- CsTaN2 (space group I-42d): HSE06 theoretical smallest direct gap 3.288 eV [measured: CsTaN2 (Fd-3m): band gap 2.2 eV (powder, diffuse reflectance)]
- Pb3SnS4 (space group C2/m), +1.5% biaxial strain in the (001) plane, other dimensions held: PBEsol strain-induced change in total energy 4.858 meV atom⁻¹, average in-plane normal stress (+ tensile, − compressive) 1.981 GPa
- InSe (space group C2/m): r2SCAN+rVV10 E_form -0.63 eV per atom [measured: InSe (R3m): formation enthalpy -118 kJ/mol, or -0.611 eV per atom (at 298 K)]
- Nb5Rh (space group P2/m): LDA near-Fermi-level density of states (DOS, window half-width ≈ 0.4 eV) 0.872 states/eV per atom
- Sc2PdAg (space group P4/mmm): r2SCAN+SOC atomic volume 18.9 A^3/atom
- In4 P3 Sb1 (space group P3m1): PBEsol C44 21.74 GPa, VRH Poisson's ratio 0.307, hardness (Vickers, empirical estimate) 3.891 GPa, longitudinal wave velocity of the polycrystalline aggregate 4.263 km/s, vt (polycrystal) 2.252 km/s, Debye characteristic temperature from elastic data 248.2 K
- Ca2LaSe3 (calcium lanthanum selenide) (space group Immm): PET-OMAD-S (machine-learned potential) E_form -1.96 eV per atom
- Cs2SrSn2Se3S (space group Cm): PET-MAD-S 1.6 (machine-learned potential) vt (polycrystal) 1.457 km/s, Debye characteristic temperature from elastic data 148.4 K
- In4BAs4Sb (space group R3m): r²SCAN lowest optical-branch frequency at the BZ center (negative for an imaginary mode) 32.39 cm⁻¹
- La-Co-Sn compound La3CoSn (space group Pm-3m): r2SCAN+rVV10 (remark: doubtful: it includes the strain energy of another functional's geometry) E_form -0.48 eV per atom
- Y-Ru-Fe-Zn compound Y2RuFeZn (space group Imm2): r²SCAN magnetization M 0.43 μB per atom
- InB4N5 (space group I-4m2): SG4 E_form -0.68 eV per atom
- S1 Se3 Zn4 (space group P3m1), (0001)-plane biaxial strain: -1%: PBEsol strain-induced change in total energy 1.863 meV atom⁻¹, average in-plane normal stress (+ tensile, − compressive) -1.402 GPa
- α-tin monosulfide, uniaxial strain ∥ [001]: -1%: PBEsol (remark: doubtful: it relaxed to a cell whose proportions differ from the given one's by over 8%) strain-induced change in total energy 0.191 meV atom⁻¹, σ (uniaxial, tension positive) -0.271 GPa
- HfW2S6 (space group P-31m): LDA near-Fermi-level density of states (DOS, window half-width ≈ 0.2 eV) 0.455 states/eV per atom
- Ga4 In2 La2 Pd1 Pt1 (space group C222): MS-PBEl atomic volume 20.9 A^3/atom
- CsPbIrH6 (cesium lead iridium hydride) (space group P3m1): r²SCAN E_form -0.21 eV per atom
- IrCo3Al4 (space group P4/mmm): mBEEF E_form -0.80 eV per atom
- As1 B2 P1 (space group Pmc2_1): HSE06 theoretical band-gap energy 1.53 eV
- Pb7Si (lead silicide) (space group R3m): LDA bulk modulus B0 38 GPa
- ZrSi2C3 (space group Imm2): B3LYP (remark: doubtful) theoretical band-gap energy 1.67 eV
- Al1 P1 S1 Si1 (space group P3m1): rev-vdW-DF2 E_form -0.58 eV per atom
- In2AlGa3N6 (indium aluminum gallium nitride) (space group P1): r2SCAN+D3(BJ) ε∞ (isotropic average) 5.939, n∞ (orientational average) 2.437
- WNbGe2 (tungsten niobium germanide) (space group P-6m2): PBEsol (remark: without LO-TO splitting) highest-frequency Γ mode without LO–TO splitting 300 cm⁻¹